Calculations on ErZrC4 in Pmmm with PET-OMat-S (machine-learned potential) (remark: without LO-TO splitting) yield a maximum zone-center phonon frequency (no LO-TO splitting) of 921 cm-1. Calculations on AgCuCr2O4 in C2/m ([100], [010] shear strain component = +4.5%) with DFT-LDA yield a net magnetic moment μ of 0.75 Bohr magnetons per atom. Calculations on HfTi2N3 in Immm (under uniaxial strain of +2.4% in the [100] direction) with DFT (PBE) yield a length of lattice vector a of 3.162 Å, a cell length b of 4.344 Å, a unit cell dimension c of 9.189 Å, a mass per unit volume of 8.322 g/cm³, a mean nearest-neighbour distance of 2.161 Å and a shortest Ti–X distance (X in the first shell) of 2.156 Å. Calculations on PtAgSn2 in P-3m1 with DFT (PBE) yield a Debye temperature (elastic) of 179.8 K. With DFT (PBEsol), we obtain for FeNiB in Fmmm (biaxially strained by -0.5% in the (100) plane) a length of lattice vector a of 4.169 Å, a cell length b of 6.934 Å, a unit cell dimension c of 7.088 Å, a mass per unit volume of 8.127 g/cm³, a mean nearest-neighbour distance of 2.108 Å and a shortest Ni–X distance (X in the first shell) of 2.104 Å. With HSE03, we obtain for cubic barium metatitanate in Pm-3m a calculated bandgap of 3.01 eV. Experimentally, it has a band gap of 3.41 eV (thermal gap from high-temperature equilibrium conductivity (above 600 C), conductivity minimum vs PO2). Calculations on CdZnSe2 in P3m1 (under uniaxial strain of +1.5% in the [0001] direction) with PBEsol+D3(BJ)+SOC yield an average electron effective mass of 0.06 m₀. With PET-MAD-S 1.6 (machine-learned potential), we obtain for VZn2Al in P4/mmm (biaxially strained by -1% in the (100) plane) a V/N of 13.5 Å3/atom. With DFT (PBE), we obtain for rock-salt scandium(III) nitride a B0 of 199 GPa. In the lab, it shows a bulk modulus of 221 GPa (powder, synchrotron XRD in a diamond anvil cell to 53.9 GPa). With PET-OMat-S (machine-learned potential), we obtain for HgBe3S2Te2 in P3m1 (remark: without LO-TO splitting) a maximum zone-center phonon frequency (no LO-TO splitting) of 598 cm-1. Calculations on HfTi3O8 in P-4m2 (in the unit cell of HfZr3O8) with DFT (PBEsol) yield a mean nearest-neighbour distance of 1.978 Å and an average nearest-neighbor distance at the 4-coordinate Ti site of 1.966 Å. With DFT (PBE), we obtain for Li2TaPO6 in P4/m (remark: doubtful) a harmonic average of the effective mass of holes over crystal directions of 2.323 m₀. With HSE06@PBE, we obtain for 8H-SiC in P63mc (+1.5% biaxial strain in the (10-10) plane) a calculated bandgap of 2.50 eV. When unstrained SiC (8H, P63mc) is measured, the band gap is 2.86 eV (indirect, exciton gap). Calculations on TiMo in Cmmm (+0.5% biaxial strain in the (001) plane) with DFT (PBE) yield a V/N of 16.0 Å3/atom. With r2SCAN meta-GGA, we obtain for KScZr2O6 in Amm2 a length of lattice vector a of 8.225 Å, a cell length b of 5.716 Å, a unit cell dimension c of 6.008 Å, a mass per unit volume of 4.262 g/cm³ and a mean nearest-neighbour distance of 2.096 Å. Calculations on nickel (Ni) in I4/mmm (4 GPa) with AM05 yield a V/N of 10.3 Å3/atom. As measured, Ni (Fm-3m) at ambient pressure has a volume of 10.94 Å³/atom (293 K, diffraction). With PW91, we obtain for Nb3W3C5 in Cm a density of states within about 0.4 eV of the Fermi energy of 0.420 states/eV per atom. With PET-OMat-S (machine-learned potential), we obtain for InAl4Sb5 in Cm a B0 of 46 GPa. Calculations on NiAs-type AlP in P63/mmc (-0.5% biaxial strain in the (0001) plane) with GFN1-xTB (tight binding) yield a lowest optical phonon frequency at Γ (imaginary shown as negative) of 154.7 cm-1. With DFT (PBE), we obtain for Ti2SiPb in P-6m2 (biaxially strained by -0.5% in the (0001) plane) a density of states within about 0.2 eV of the Fermi energy of 0.574 states/eV per atom, a strain energy per atom of 0.384 meV atom⁻¹ and a mean in-plane normal stress in the tension-positive convention of -0.567 GPa. Calculations on Ge3Si3N8 in Pm (-3% uniaxial strain along [001]) with DFT (PBE) yield a calculated lowest direct band-gap energy E_dir of 3.582 eV. Calculations on Fe3CoNi2 in C2/m (+2% uniaxial strain along [001]) with DFT (PBEsol) yield a density of states within about 0.2 eV of the Fermi energy of 0.931 states/eV per atom, an electron spin polarization in an energy window around EF of -56.52 % and a largest atomic spin magnetic moment of 2.608 Bohr magnetons. With DFT-LDA, we obtain for Nb4TiCN4 in R3m (5 GPa) a density of states within about 0.2 eV of the Fermi energy of 0.436 states/eV per atom. Calculations on AgCuAs2S2 in Pmn21 with DFT (PBE) yield a V/N of 22.0 Å3/atom.